Calculated properties

Calculations on KCu3Ni3Sc(P2O7)4 (P1, No. 1) with r²SCAN+U yield a largest atomic moment of 1.75 μB, a magnetisation of 0.00 T and a lead of parallel spins over the best other order of -5 meV per magnetic atom.

With r²SCAN+U, we obtain for Ti5IrO12 (Cmmm, No. 65) a largest atomic moment of 0.33 μB, a magnetisation of 0.00 T, a size of the spin polarisation at Fermi level of 0.00 % and a lead of parallel spins over the best other order of -25.3 meV per magnetic atom.

Calculations on Heusler Co2ZrSn (Fm-3m, No. 225) with r2SCAN yield a largest atomic moment of 1.25 μB, a magnetisation of 0.38 T, a size of the spin polarisation at Fermi level of 100 % and a lead of parallel spins over the best other order of 119 meV per magnetic atom. Experimentally, it has a saturation moment per atom of 0.41 μB.

With r2SCAN, we obtain for Ti7C6 (R-3m, No. 166) (remark: the magnetic order is undecided) a largest atomic moment of 0.25 μB, a magnetisation of 0.09 T, a size of the spin polarisation at Fermi level of 2 % and a lead of parallel spins over the best other order of 0.0 meV per magnetic atom.

Calculations on YThRu2 (Amm2, No. 38) with r2SCAN (remark: the magnetic order is undecided) yield a largest atomic moment of 0.17 μB, a magnetisation of 0.03 T, a size of the spin polarisation at Fermi level of 7 % and a lead of parallel spins over the best other order of 1 meV per magnetic atom.

With HSE06, we obtain for YMnTiO4F (Pnma) a largest atomic moment of 4.18 μB, a magnetisation of 0.00 T and a lead of parallel spins over the best other order of -16 meV per magnetic atom.

With r²SCAN+U+rVV10, we obtain for Co2TaSbO6 (P21, No. 4) a largest atomic moment of 2.61 μB, a magnetisation of 0.00 T and a lead of parallel spins over the best other order of -2 meV per magnetic atom.

With r2SCAN, we obtain for SrIr3O6 (C2/m) (remark: the magnetic order is undecided) a largest atomic moment of 0.16 μB, a magnetisation of 0.08 T, a size of the spin polarisation at Fermi level of 69 % and a lead of parallel spins over the best other order of 0.0 meV per magnetic atom.

With r2SCAN, we obtain for Ac2FeAlO6 (Fm-3m) a largest atomic moment of 3.91 μB, a magnetisation of 0.00 T and a lead of parallel spins over the best other order of -21 meV per magnetic atom.

With r2SCAN, we obtain for Co2FeAl (P4/mmm) a largest atomic moment of 2.97 μB, a magnetisation of 1.28 T, a size of the spin polarisation at Fermi level of 80 % and a lead of parallel spins over the best other order of 114 meV per magnetic atom. As measured, Co2FeAl (Fm-3m) has a saturation magnetisation of 1.23 T (bulk). As measured, CoFe0.5Al0.5 (Pm-3m) has an ordered moment of 2.68 μB (film, 10 nm, for Fe, 300 K, XMCD sum rules).

With r2SCAN, we obtain for HfCuAu (P4/nmm) (remark: the magnetic order is undecided) a largest atomic moment of 0.09 μB, a magnetisation of 0.05 T and a size of the spin polarisation at Fermi level of 19 %.

Calculations on Mg8MoCd7AlSn15As32 (P-4, No. 81) with r²SCAN+rVV10 (remark: the magnetic order is undecided) yield a largest atomic moment of 0.63 μB, a magnetisation of 0.01 T and a lead of parallel spins over the best other order of 1 meV per magnetic atom.

With r2SCAN, we obtain for Nb2CoOsSn2 (I-42d, No. 122) (remark: the magnetic order is undecided) a largest atomic moment of 0.68 μB, a magnetisation of 0.07 T, a size of the spin polarisation at Fermi level of 36 % and a lead of parallel spins over the best other order of 1 meV per magnetic atom.

Calculations on Ni7FeGe8Te8O48 (P-3, No. 147) with r²SCAN+U yield a largest atomic moment of 3.54 μB, a magnetisation of 0.03 T and a lead of parallel spins over the best other order of -5 meV per magnetic atom.

With r2SCAN, we obtain for KSr7Ir4Ta4O24 (P-1) (remark: the magnetic order is undecided) a largest atomic moment of 0.12 μB, a magnetisation of 0.02 T, a size of the spin polarisation at Fermi level of 62 % and a lead of parallel spins over the best other order of 3 meV per magnetic atom.

Calculations on bismuth ferrite (R-3, No. 148) with r²SCAN+U+rVV10 yield a largest atomic moment of 4.01 μB, a magnetisation of 0.00 T and a lead of parallel spins over the best other order of -11 meV per magnetic atom. Experiment gives BiFeO3 (R3c) an ordered moment of 3.8 μB (for Fe, approximate). Experiment gives BiFeO3 (rhombohedral R3c) a saturation magnetisation of 0.0149 T (film, 298 K, weak ferromagnetism, maximum field 30 kOe, substrate contribution subtracted, magnetic hysteresis loop).